Simulation summary

compound & space group & case & theory & result & measured \\
\hline
half-Heusler hafnium nickel stannide & - & with r2SCAN cell and atomic positions & RPA & cohesive energy (Ec) 5.32 eV atom⁻¹ & - \\
spinel cadmium dichromium tetraoxide & No. 227 & - & HSEsol & site-resolved spin magnetic moment of Cr 2.46 μ_B & - \\
CeCu₂Si₂ & No. 139 & - & OFR2 & shear modulus (isotropic average) 75.1 GPa; effective isotropic Young modulus Y 188 GPa; isotropic Poisson's ratio 0.249; elastic stiffness constant C11 224 GPa; elastic stiffness constant C12 55.7 GPa; elastic stiffness constant C13 89.9 GPa & - \\
IrZr & No. 221 & - & DFT (LDA) & site-resolved spin magnetic moment of Ir 0.00 μ_B & - \\
KCl (muriate of potash) & - & - & HSEsol & electronic contribution to the dielectric constant 2.27 & electronic permittivity = 2.1 (table mostly at 300 K) \\
K (elemental potassium) & No. 229 & - & vdW-DF3-opt2 & cell volume per atom 69.1 Å^3/atom & volume = 71.77 Å³/atom (66 K, diffraction) \\
cementite (Fe3C) & Pnma & - & HSE06+D3 & a-axis length 5.230 Å; b 6.392 Å; c-axis length 4.699 Å & a = 5.084, b = 6.757, c = 4.518 Å (320 K, diffraction, on the paper's own axes) \\
GaS₉SbTb₄ & No. 41 & - & optB86b-vdW & formation energy per atom -1.67 eV atom⁻¹ & - \\
pyrochlore Cd₂O₇Re₂ & - & - & r²SCAN0 & formation energy per atom -1.51 eV atom⁻¹ & - \\
In(OH)₃ (indium trihydroxide) & No. 148 & - & BLYP & cell volume per atom 9.8 Å^3/atom & - \\
KS₄SiYb & No. 4 & - & LAK & cell volume per atom 24.8 Å^3/atom & volume = 24.10 Å³/atom (298 K, diffraction) \\
T′-phase neodymium copper oxide & - & - & DFT-HSE06 & electronic contribution to the dielectric constant 4.72 & - \\